Calculated properties

1. Fr2HfH6 [P-3m1, #164]: HSE06 density 5.465 g/cm³, mean distance to the nearest neighbour 2.262 Å, lattice constant a 6.550 Å, lattice constant c 5.157 Å, mean distance from the H site to its first shell of neighbours 1.960 Å
2. BaLaFeSnO6 [Pc, #7], alternating spin-up and spin-down (001) planes: r2SCAN density 6.868 g/cm³, mean distance to the nearest neighbour 2.136 Å
3. Al3B2Sb3As2 [R3m, #160]: r2SCAN density 4.526 g/cm³, mean distance to the nearest neighbour 2.370 Å, lattice constant a 3.977 Å, lattice constant c 49.64 Å, mean distance from the Sb site to its 4 nearest neighbours 2.510 Å
4. Ti6Fe5Al [Immm]: PBEsol density 6.359 g/cm³, mean distance to the nearest neighbour 2.524 Å, lattice constant a 4.167 Å, lattice constant b 5.955 Å, lattice constant c 12.49 Å, mean distance from the Fe site to its first shell of neighbours 2.642 Å
5. Co2Pd2Pt3 [Imm2, #44]: PBEsol density 15.74 g/cm³, mean distance to the nearest neighbour 2.635 Å, lattice constant a 2.696 Å, lattice constant b 3.764 Å, lattice constant c 19.05 Å, mean distance from the Pt site to its 12 nearest neighbours 2.702 Å
6. barium titanium oxide (BaTiO3) [P63/mmc, #194]: r2SCAN density 5.280 g/cm³, mean distance to the nearest neighbour 2.151 Å, lattice constant a 5.788 Å, lattice constant c 5.056 Å, mean distance from the Ti site to its 6 nearest neighbours 1.965 Å; vs measured: BaTiO3 (P4mm): density 5.9 g/cm³ (single crystal, given as specific gravity)
7. Ta5Sn3 [I4/mcm]: r2SCAN density 13.69 g/cm³, mean distance to the nearest neighbour 2.760 Å, lattice constant a 10.68 Å, lattice constant c 5.364 Å, mean distance from the Sn site to its 10 nearest neighbours 2.914 Å
8. LuRu [Pm-3m]: r2SCAN density 12.53 g/cm³, mean distance to the nearest neighbour 2.875 Å, lattice constant a 3.320 Å, mean distance from the Lu site to its 8 nearest neighbours 2.875 Å; vs measured: a = 3.329 Å (diffraction)
9. BaSrZr2O6 [Fm-3m, #225]: PBEsol density 5.811 g/cm³, mean distance to the nearest neighbour 2.252 Å
10. LiAu4Sn [F-43m, #216]: r2SCAN density 12.80 g/cm³, mean distance to the nearest neighbour 2.910 Å, lattice constant a 7.796 Å, mean distance from the Li site to its 16 nearest neighbours 3.267 Å
11. Mo2SnS6 [P-3m1]: r²SCAN+rVV10 density 4.751 g/cm³, mean distance to the nearest neighbour 2.465 Å, lattice constant a 3.399 Å, lattice constant c 17.57 Å, mean distance from the Mo site to its 6 nearest neighbours 2.446 Å
12. BaPdIrSi2 [I-4m2, #119]: r2SCAN density 7.698 g/cm³, mean distance to the nearest neighbour 2.615 Å, lattice constant a 4.172 Å, lattice constant c 12.20 Å, mean distance from the Pd site to its 4 nearest neighbours 2.395 Å
13. Th2NAsO [P2/m, #10]: HSE06 density 9.582 g/cm³, mean distance to the nearest neighbour 2.505 Å
14. MgHf2Ni4Al [P312, #149]: r2SCAN density 9.179 g/cm³, mean distance to the nearest neighbour 2.500 Å, lattice constant a 7.130 Å, lattice constant c 7.926 Å
15. Ca2UP2O10 [C2/m, #12]: r2SCAN density 4.649 g/cm³, mean distance to the nearest neighbour 1.686 Å, lattice constant a 11.72 Å, lattice constant b 5.512 Å, lattice constant c 6.315 Å, β of the conventional cell 108.9 °
16. TaPtSi [F-43m, #216]: r2SCAN density 12.59 g/cm³, mean distance to the nearest neighbour 2.587 Å, lattice constant a 5.974 Å, shortest distance from Pt to another atom 2.587 Å
17. HfZrNb2Ga2 [I4mm, #107]: r2SCAN density 8.848 g/cm³, mean distance to the nearest neighbour 2.769 Å
18. RbCuF6 [R-3, #148]: HSE06 density 3.466 g/cm³, mean distance to the nearest neighbour 1.923 Å, lattice constant a 7.635 Å, lattice constant c 7.487 Å, mean distance from the Cu site to its 6 nearest neighbours 1.763 Å
19. Sb4TeSe3Cl4 [P3m1, #156]: HSE06+D3 density 4.566 g/cm³, mean distance to the nearest neighbour 2.669 Å, lattice constant a 8.136 Å, lattice constant c 6.302 Å, mean distance from the Cl site to its 3 nearest neighbours 2.908 Å
20. NbVSe5 [P4/nmm, #129]: r2SCAN density 4.475 g/cm³, mean distance to the nearest neighbour 2.276 Å, lattice constant a 8.638 Å, lattice constant c 5.358 Å, mean distance from the Se site to its first shell of neighbours 2.272 Å
21. FeGaZn [Pmmm, #47]: PBEsol density 7.155 g/cm³, mean distance to the nearest neighbour 2.433 Å, lattice constant a 2.558 Å, lattice constant b 4.093 Å, lattice constant c 4.232 Å, mean distance from the Zn site to its 10 nearest neighbours 2.678 Å
22. CsMg2Cd2As3 [Pmmm, #47]: HSE06 density 4.737 g/cm³, mean distance to the nearest neighbour 2.840 Å, lattice constant a 4.484 Å, lattice constant b 4.511 Å, lattice constant c 10.94 Å, shortest distance from Cd to another atom 2.654 Å
23. W3Co3Pt2 [Pmm2, #25]: PBEsol density 16.78 g/cm³, mean distance to the nearest neighbour 2.453 Å, lattice constant a 4.729 Å, lattice constant b 4.905 Å, lattice constant c 4.771 Å, mean distance from the W site to its 14 nearest neighbours 2.791 Å
24. Zn2HfPbO6 [R3, #146]: r2SCAN density 8.558 g/cm³, mean distance to the nearest neighbour 2.025 Å, lattice constant a 5.351 Å, lattice constant c 28.75 Å, mean distance from the Pb site to its 6 nearest neighbours 2.180 Å
25. ZrNi7 [P-6m2, #187]: r2SCAN density 8.912 g/cm³, mean distance to the nearest neighbour 2.473 Å, lattice constant a 5.114 Å, lattice constant c 4.130 Å, mean distance from the Zr site to its 12 nearest neighbours 2.578 Å
26. Nb2Ta5 [I4/mmm]: r2SCAN density 14.32 g/cm³, mean distance to the nearest neighbour 2.859 Å, lattice constant a 3.303 Å, lattice constant c 23.18 Å, mean distance from the Nb site to its 13 nearest neighbours 3.027 Å
27. Y2FeC [Immm, #71], alternating spin-up and spin-down (110) planes: PBEsol density 5.030 g/cm³, mean distance to the nearest neighbour 2.116 Å
28. anatase TiO2 [I41/amd]: r²SCAN+D3(BJ) density 3.890 g/cm³, mean distance to the nearest neighbour 1.933 Å, lattice constant a 3.782 Å, lattice constant c 9.533 Å, mean distance from the Ti site to its 4 nearest neighbours 1.933 Å; vs measured: density 3.9 g/cm³ (anatase, specific gravity), a = 3.784, c = 9.515 Å (anatase)
29. Zr2VCo2Cu [P-1]: r2SCAN density 7.926 g/cm³, mean distance to the nearest neighbour 2.550 Å
30. BaBiCuS2Se [Cmcm, #63]: r2SCAN density 6.002 g/cm³, mean distance to the nearest neighbour 2.613 Å, lattice constant a 4.136 Å, lattice constant b 13.73 Å, lattice constant c 10.77 Å, mean distance from the Bi site to its 6 nearest neighbours 2.859 Å
31. Sr3Ca3Si10 [C2]: r2SCAN density 2.994 g/cm³, mean distance to the nearest neighbour 2.700 Å, lattice constant a 7.893 Å, lattice constant b 9.624 Å, lattice constant c 9.693 Å, β of the conventional cell 90.06 °
32. In3Al2As5 [C2/m, #12]: r2SCAN density 6.089 g/cm³, mean distance to the nearest neighbour 2.693 Å, lattice constant a 13.02 Å, lattice constant b 3.881 Å, lattice constant c 9.654 Å, β of the conventional cell 120.2 °